Simulation summary

Compound; Symmetry; Case; Theory; Result; experimental value
trigonal HgAg2Li3At6; P31m, trigonal; on the lattice of Li3Ag2AuAt6; GGA-PBEsol; average DOS within approximately ±0.4 eV of the Fermi level 0.224 states/eV per atom; -
In2Al2PSbAs2; Pm; -; GGA-PBEsol; V/N 26.1 Å³ per atom; -
orthorhombic PtB; Cmcm, orthorhombic; -; HISS; calculated energy gap 0.00 eV; -
orthorhombic W2VZrN2; Amm2, orthorhombic; -; optPBE-vdW; E_form -0.58 eV per atom; -
CuAu-ordered Ga2PAs; P-4m2, tetragonal; -; r²SCAN; V/N 21.5 Å³ per atom; -
trigonal MgPb2S2Se; P-3m1, trigonal; -; DSH+SOC; calculated direct gap E_g,dir 0.936 eV; -
tetragonal GaInPd2; P4/mmm, tetragonal; -; SevenNet-l3i5 (machine-learned potential); minimum optical phonon frequency ω_min at the Γ point (imaginary modes negative) 54.47 cm^-1; -
InBNP; P3m1; at 2.5 GPa; r²SCAN; calculated energy gap 0.15 eV; -
trigonal Mg4SSeTe2; P3m1, trigonal; -; r²SCAN; E_form -1.27 eV per atom; -
orthorhombic In3Zn3Co3Zr2Hf; Imm2, orthorhombic; +1.5% biaxial strain in the (001) plane; vdW-DF-cx; "E_strained − E_unstrained 2.171 meV atom⁻¹; average of the two in-plane principal stresses (tension taken as positive) 1.551 GPa"; -
monoclinic SnGeSe4; C2, monoclinic; -2% uniaxial strain along [100]; r²SCANh; calculated energy gap 2.43 eV; -
TiZrGe; P4/nmm; -; PET-OMat-S (machine-learned potential); E_form -0.45 eV per atom; -
orthorhombic TlTeS; Cmcm, orthorhombic; at 4.5 GPa; GGA-PBEsol; V/N 24.1 Å³ per atom; -
monoclinic NbYO4; P2/c, monoclinic; -; GW (G₀W₀@r²SCAN); calculated energy gap 5.16 eV; NbYO4 (monoclinic fergusonite, C2/c): band gap 4.56 eV (powder, 300 K, diffuse reflectance)
tetragonal Nb4Ta3Ti; P4/mmm, tetragonal; -; PET-OMat-S (machine-learned potential); bulk elastic modulus 164 GPa; -
orthorhombic CoB; Cmcm, orthorhombic; -; optB88-vdW; calculated energy gap 0.00 eV; CoB (Pnma): band gap 0 eV (a metal, no gap)